Simulation summary

Ba2LaNbO6 (C2/m), (010) surface, 12.3 Å film by DFT (PBEsol) -> computed electronic band gap 2.95 eV
Zn3Cd2MgO6 (C2) by DFT-LDA -> computed electronic band gap 0.47 eV
TiRuGe, (001) film, about 12 Å thick (on the ordered crystal's own axes), with W for the outermost Ti by DFT-LDA -> computed electronic band gap 0.00 eV
NbHf2N3 (Immm), (001)-oriented surface, 14.2-Å-thick slab by DFT (PBEsol) -> computed electronic band gap 0.00 eV
SnMnCu2S4 (Fmm2) by r2SCAN+rVV10 (remark: doubtful: the gap is so narrow that the bands may be crossed or inverted) -> computed electronic band gap 0.14 eV; vs expt.: SnMnCu2S4 (stannite, I-42m): band gap = 1.59 eV (direct)
InBr, free-standing 2D crystal by DFT (PBEsol) -> computed electronic band gap 2.26 eV
gamma-InSe, free-standing 2D crystal, N = 3 layers by r2SCAN+D3(BJ) -> computed electronic band gap 1.17 eV; vs expt.: InSe (rhombohedral gamma, R3m): band gap = 1.34 eV (few layers, 12 nm, photoluminescence)
CuPt-ordered In0.5Al0.5P (R3m), (11-20)-oriented surface, 12.1-Å-thick slab by rVV10 -> computed electronic band gap 1.34 eV; vs expt.: In0.5Al0.5P (alloy, F-43m): smallest direct gap = 2.61 eV (film, 6e+17 carriers per cm³, p-type cladding layer in laser structure, photoreflectance)
alpha-GeTe (R3m), (11-20) surface, 8.3 Å film by HSE06@PBE -> computed electronic band gap 0.87 eV; vs expt.: bulk GeTe (R3m): optical gap = 0.8 eV (crystalline, approximate absorption edge, probably Burstein-shifted above the true gap)
ordered YSc0.5Ga0.5N2 (R3m), (11-20)-oriented surface, 6.6-Å-thick slab by HSE06 hybrid DFT -> computed electronic band gap 2.05 eV
β-Si3N4, (0001)-oriented surface, 7.3-Å-thick slab by DFT-LDA -> computed electronic band gap 1.87 eV; vs expt.: bulk Si3N4 (γ, spinel, Fd-3m): band gap = 5.05 eV
wurtzite BP (P63mc), (11-20) surface, 9.5 Å film by HSEsol -> computed electronic band gap 1.86 eV; vs expt.: bulk BP (zinc blende, F-43m): band gap = 2.0 eV